First-principles data

EuZn2Sb2 [P-3m1] was studied in DFT (r2SCAN), where its magnetic moment per atom equals 1.40 μ_B/atom. Measurements on it find a saturation moment per atom of 1.318 μB (trigonal, single crystal, in a saturating field, 1.72 K, SQUID magnetisation). VMnSi4 [P4/mmm] (without spin polarization) was studied in DFT (PBE), where its mass per unit volume equals 4.95 g cm⁻³, its E_coh per atom equals 4.96 eV/atom and its total density of states (TDOS) at EF equals 0.69 per eV per atom. Within r²SCAN+U, NaCrO(SO4) [C2/c] is found to have a cell volume per atom of 11.1 Å³ per atom. KNi2P2 [I4/mmm] was studied in DFT (r2SCAN), where its cell volume per atom equals 18.5 Å³ per atom. Within hybrid DFT (HSE06), (P2I4)(NH3) [P1] is found to have a theoretical energy gap of 2.86 eV. Within hybrid DFT (HSE06), PbHfO3 [Imma] is found to have a theoretical Eg^dir of 3.32 eV, a mass per unit volume of 10.35 g cm⁻³ and a formation energy ΔEcp relative to the most competing phases of 46 meV atom⁻¹. In the lab, PbHfO3 (perovskite, Pbam) shows a band gap of 3.4 eV (optical measurement). MnPdF4 [P2/c] was studied in r²SCAN+U, where its ΔEf equals -2.19 eV/atom. LaPt2Al3 [C2/m] (temperature: 1600) was studied in PET-MAD, by classical dynamics at 300 K, where its linear thermal expansion coefficient at 300 K from molecular dynamics with a universal interatomic potential equals 12.3 10⁻⁶/K.